Computed values

HSE06@PBE run on cubic perovskite calcium hafnate (No. 221), at 6 gigapascals finished: calculated bandgap = 5.6 eV
GGA-PBEsol run on thiospinel magnesium thiochromite finished: average volume per atom = 18 A^3/atom
CHGNet 0.3.0 (machine-learned potential) run on wurtzite gallium arsenide finished: energy relative to zinc blende = 0.72 meV per atom
GGA-PBEsol run on HfGe2SiO8 (Pmmm), at 7.5 GPa finished: average volume per atom = 10 A^3/atom
GW (G₀W₀@PBE) run on orthorhombic germanium monosulfide (No. 62), uniaxial strain ∥ [010]: +1% finished: calculated minimum direct energy gap = 1.588 eV [lab value: unstrained GeS (Pnma): smallest direct gap 1.6 eV (single crystal, room-temperature absorption)]
GGA-PBEsol run on AgHf2 (No. 139), at 3 gigapascals finished: min. optical phonon freq. at Γ (imag. as negative) = 114.8 cm^-1
PET-OMat-S+D3(BJ) (machine-learned potential) run on Pb2SiGeN4 (No. 156), biaxially strained by +2% in the (0001) plane finished: average volume per atom = 16 A^3/atom
GGA-PBEsol run on VLaN2Br2 (No. 25), in the unit cell of LaNbN2Br2 (remark: doubtful) finished: density of states within about 0.2 eV of the Fermi energy = 0.155 states/eV per atom
GW (G₀W₀@PBE) run on Ga4TeSe2S (No. 156), biaxially strained by -4.5% in the (0001) plane finished: calculated minimum direct energy gap = 1.384 eV
GGA-PBEsol run on Ag3Sb (Pmm2) finished: enthalpy of formation = 0.1 eV per atom [lab value: formation enthalpy -0.5199 kJ/mol, or -0.001347 eV/atom (powder, EMF)]
GGA-PBEsol run on Mo5WNb (No. 42), uniaxial strain ∥ [001]: -1.6% finished: longest W bond length in the first coordination shell = 2.743 Å, mean transverse strain ε_trans = 0.542 %
vdW-DF-C09 run on ordered W0.5Mo0.5O3 (No. 35) finished: calculated minimum direct energy gap = 1.011 eV
LDA run on Pb3CdO4, 2D sheet (remark: doubtful) finished: ionization potential (IP) = 4.2 eV
GGA-PBE run on CuAu-I ordered In0.5Ga0.5As finished: theoretical density = 5.216 g/cm³, average distance from each atom to its closest neighbor = 2.554 Å, a-axis length = 4.212 Å, c-axis lattice parameter = 6.000 Å, average distance from the As site to its 4 nearest neighbors = 2.587 Å
LDA run on Ge2ZrTiO6 (No. 99) (remark: doubtful: it includes the strain energy of another functional's geometry) finished: enthalpy of formation = -2.5 eV per atom
GGA-PBEsol run on WTiLi2O6 (No. 146), at 6 gigapascals finished: average volume per atom = 10 A^3/atom